DFT results

Within DFT (PBE), BaCaTi₂O₆ (P4/mmm) is found to have a volume of 12 Å³/atom.

HfVPd₂Ni₄Ge₄ (I4mm) was studied in SevenNet-l3i5 (machine-learned potential), where its volume equals 14 Å³/atom.

PbSiGe2 (Pmn21) was studied in DFT (PBE), where its volume equals 27 Å³/atom.

ScAlTaNbO₈ (Cm) was studied in DFT (PBEsol), where its volume equals 13 Å³/atom.

CsK₂RbI₂Br₂ (I-4m2) was studied in PET-OMat-S+D3(BJ) (machine-learned potential), where its volume equals 45 Å³/atom.

When Au3In (Pmmn) is measured, the volume is 17.98 Å³/atom (diffraction). epsilon-Au₃In was studied in DFT (PBE), where its volume equals 19 Å³/atom.

In experiments on TiAsTe (Immm), the volume is 20.00 Å³/atom (153 K, diffraction). Within PET-OMAD-S (machine-learned potential), TiAsTe (Immm) is found to have a volume of 20 Å³/atom.

In the lab, BP (F-43m) shows a volume of 11.68 Å³/atom (diffraction). BP (R-3m) was studied in SevenNet-l3i5 (machine-learned potential), where its volume equals 12 Å³/atom.

Within PBE+D3(BJ), Nb4S3Se2Te3 (Pm) is found to have a volume of 22 Å³/atom.

When AgIn2 (I4/mcm) is measured, the volume is 22.17 Å³/atom (diffraction). Within SevenNet-0 (machine-learned potential), phi-AgIn₂ is found to have a volume of 24 Å³/atom.

In the lab, SnSe (Fm-3m) shows a volume of 27.27 Å³/atom (diffraction). Within DFT (PBEsol), rock-salt SnSe (Fm-3m) is found to have a volume of 26 Å³/atom.

Within PET-OMAD-S (machine-learned potential), YNb₅VSn₆ (Cmm2) is found to have a volume of 20 Å³/atom.

Sn₂Ge₆S₃Se₅ (Pm) was studied in DFT (LDA), where its volume equals 22 Å³/atom.

In the lab, InBi (P4/nmm) shows a volume of 29.88 Å³/atom (diffraction). InBi (P4/nmm) was studied in PET-OMAD-S (machine-learned potential), where its volume equals 29 Å³/atom.

Within DFT (LDA), SnGe₂Te₃ (Cm) is found to have a volume of 28 Å³/atom.

ordered Sn₀.₂₅Si₀.₇₅C (Cm) was studied in DFT (PBEsol), where its volume equals 12 Å³/atom.